Calculated properties

[HSE] MgCN2 [P63/mmc]: magnetic moment = 0.0 μB/atom
[GGA-PBE] CrBe2 [P63/mmc]: magnetic moment = 0.0 μB/atom
[r2SCAN+rVV10] Pt2GeSiTe2 [Cm]: volume = 21 Å³/atom
[GGA-PBE] Cs2S [Pnma]: formation energy = -1.0 eV/atom [lab value: formation enthalpy -359.8 kJ/mol (298.15 K, National Bureau of Standards evaluated thermochemical table)]
[r²SCAN] HgAuCs [P6₃/mmc]: volume = 36 Å³/atom
[r2SCAN+rVV10] Cs2Pa(O2)F5 [P1]: volume = 19 Å³/atom
[r²SCAN] Fe₂CaPN₄ [I-42m]: formation energy = -0.6 eV/atom
[r²SCAN] V₂RuO₆ [P2₁/c]: formation energy = -2.2 eV/atom
[r2SCAN+rVV10] InYCl₄ [C2/c]: volume = 29 Å³/atom
[GGA-PBE] Tl₃Sb₂Br₉ [P321]: magnetic moment = 0.0 μB/atom
[r2SCAN+U] WUO₅ [P222₁]: density = 8.49 g/cm³, energy above competing phases = 16 meV/atom
[HSE] Mo₂NaF₇ [Fm-3m]: magnetic moment = 0.0 μB/atom
[r2SCAN+D4] NH4Se2Br3 [P-1]: theoretical least direct gap = 1.95 eV
[r2SCAN+rVV10] TlCuMn2Te3 [Amm2]: magnetic moment = 0.0 μB/atom
[r²SCAN] Fe₈Ba₃Ge₂As₆ [Amm2]: magnetic moment = 0.0 μB/atom
[HSEsol] HfICl [Pnma]: formation energy = -1.3 eV/atom
[r²SCAN] Mn2RhBe3 [P63/mmc]: largest atomic moment = 3.60 μB, magnetisation = 0.00 T, size of the spin polarisation at Fermi level = 0.0 %, lead of parallel spins over the best other order = -234 meV per magnetic atom
[r²SCAN] Ni₉Fe₃Li₂Si₄P₃ [P-6]: highest zone-centre line's slope with pressure = 5.11 cm⁻¹ per GPa, highest zone-centre line's Grüneisen parameter = 1.83, highest Raman-active line's slope with pressure = 5.11 cm⁻¹ per GPa, least Grüneisen parameter of a zone-centre line above 50 cm⁻¹ = 1.09, bulk modulus under hydrostatic pressure = 156 GPa, highest vibration at Γ, without the longitudinal shift = 436 cm⁻¹
[r2SCAN+D4] ordered Ge₀.₅Si₀.₅F₄ [I4₁/a]: density = 3.05 g/cm³, energy above competing phases = 9 meV/atom
[r²SCAN] BaMg2(PO4)2 [R-3]: volume = 12 Å³/atom
[r2SCAN+rVV10] CsCoFeF7 [P4/n]: largest atomic moment = 3.95 μB, magnetisation = 0.00 T, lead of parallel spins over the best other order = -127 meV per magnetic atom
[HSE] disilver carbonate (Ag₂CO₃) [P2₁/m]: theoretical least direct gap = 2.67 eV
[r²SCAN] ZnPd₅P [P4/mmm]: formation energy = -0.5 eV/atom
[PBEsol, Reuss's bound at 300 K] TcVSrB₆ [Imm2]: Reuss bulk modulus at 300 K by PBEsol = 208 GPa